First-principles data

Calculations on AgSeCl5 (space group No. 15) with HSE06 yield a computed E_gap of 2.60 eV. With r²SCAN+rVV10, we obtain for Y2MoTe3O12 (space group No. 62) an atomic volume of 13.9 A^3/atom. When it is measured, the volume is 13.95 Å³/atom (298 K, diffraction). With r2SCAN, we obtain for KNaOsF6 (space group No. 149) a separation of the valence-band edges of the two spin channels of 0.62 eV. With r2SCAN, we obtain for Co2Ru2Ir5 (space group P-1) a mean Bader effective charge Q_B of Co of 0.45 e, a mean Bader effective charge Q_B of Ru of 0.20 e and a mean Bader effective charge Q_B of Ir of -0.26 e.